According to rev-vdW-DF2, Sn3CuO4 (P4mm) (-1% biaxial strain in the (001) plane) has a density of states within about 0.4 eV of the Fermi energy of 0.203 states/eV per atom, a strain energy of 2.130 meV/atom and a direction-averaged in-plane stress σ_ip (positive for tension) of -1.955 GPa.

At the DFT-PBEsol level, InSc2YN (P4/mmm) (+3% biaxial strain in the (100) plane) shows an average volume per atom of 19.5 Å3/atom.

According to SevenNet-l3i5 (machine-learned potential), LaAg7O12 (Im-3) has a formation energy from the elements of -0.37 eV/atom.

At the DFT (LDA) level, ZnCu2MgO4 (C2) (remark: doubtful: it includes the strain energy of another functional's geometry) shows a formation energy from the elements of -1.57 eV/atom.

According to rVV10, C5H12Te4 (I-4) has a formation energy from the elements of 0.08 eV/atom.

At the DFT (r2SCAN) level, LaMnO3 (Pm-3m) shows a density of states within about 0.2 eV of the Fermi energy of 0.101 states/eV per atom, a degree of spin polarisation around E_F of 99.71 % and a maximum site-projected spin moment of 3.725 μ_B. Experiment gives LaMnO3 (Pnma) an ordered moment of 3.7 μB (for Mn).

According to DFT-PBEsol, RuPdF6 (R-3) has a cell parameter a of 4.996 Å, a c of 14.08 Å, a density ρ of 5.260 g cm⁻³ and a mean nearest-neighbour (NN) spacing of 1.950 Å.

According to HSE12s, rutile-type PdF2 (started as Pnnm) (remark: doubtful) has a calculated smallest direct gap of 0.783 eV.

According to DFT (r2SCAN), PbSn2ZnTe4 (P2/m) has a formation energy from the elements of -0.27 eV/atom.

According to MGGAC, FeAcO6I (P312) has a maximum site-projected spin moment of 4.027 μ_B.

According to HSE06+D3(BJ), LiP2VS6 (P2/c) (remark: not the ground state) has a net magnetization of 0.20 μ_B/atom.

According to PET-OMAD-S (machine-learned potential), perovskite TiCdO3 (Pnma) has an average volume per atom of 10.9 Å3/atom. When TiCdO3 (Pna21) is measured, the volume is 11.03 Å³/atom (diffraction).

According to rSCAN, LuAgTe2 (R-3m) (remark: doubtful: it includes the strain energy of another functional's geometry) has a formation energy from the elements of -0.94 eV/atom.

At the DFT (r2SCAN) level, MgBe4Te5 (I-4m2) (on the lattice of Be4CdTe5) shows a mean nearest-neighbour (NN) spacing of 2.505 Å and a ⟨d_NN⟩ (Mg site, 4-fold coordination) of 2.753 Å.

At the DFT (r2SCAN) level, Zr2V2SiGe (I4mm) shows a density of states within about 0.2 eV of the Fermi energy of 0.499 states/eV per atom.

According to DFT (r2SCAN), Ni5Mn4 (I4/mmm) (-3% biaxial strain in the (001) plane) (remark: not the ground state) has a net magnetization of 2.00 μ_B/atom.

At the r2SCAN+D3(BJ) level, C2H4P4 (Cc) (at 1.5 GPa) shows a calculated smallest direct gap of 1.487 eV.

According to DFT (r2SCAN), AgAuBa (C2/m) has a cell parameter a of 11.93 Å, a cell length b of 4.862 Å, a c of 8.371 Å, a density ρ of 8.483 g cm⁻³, a mean nearest-neighbour (NN) spacing of 3.016 Å and an angle between the a and c axes of the conventional cell of 134.5 °.

According to DFT (r2SCAN), BaGa2B2S7 (R32) (remark: doubtful) has a m_h* (harmonic average over directions) of 5.311 m₀.

At the AM05 level, Pt3Cr (P63/mmc) (spins up-up-down-down) shows a net magnetization of 0.00 μ_B/atom. In the lab, Cr0.25Pt0.75 (Pm-3m) shows a saturation moment per atom of 0.63 μB (spontaneous magnetization).

According to BEEF-vdW, Zn2Ba3O5 (Immm) has a calculated band-gap energy of 0.44 eV.

At the r2SCAN+rVV10 level, Hf8SiC3 (R-3m) shows a formation energy from the elements of -0.59 eV/atom.

According to DFT (LDA), PbPd2Sc2 (P4/mbm) (+3% biaxial strain in the (110) plane) has a density of states within about 0.2 eV of the Fermi energy of 0.604 states/eV per atom.

According to BEEF-vdW, Ga2AlCu3Te6 (Cm) (Cm order with 40% unlike pairs) (remark: doubtful: it includes the strain energy of another functional's geometry) has a relative energy E_rel (reference: P31m ordering) of -12.00 meV/atom.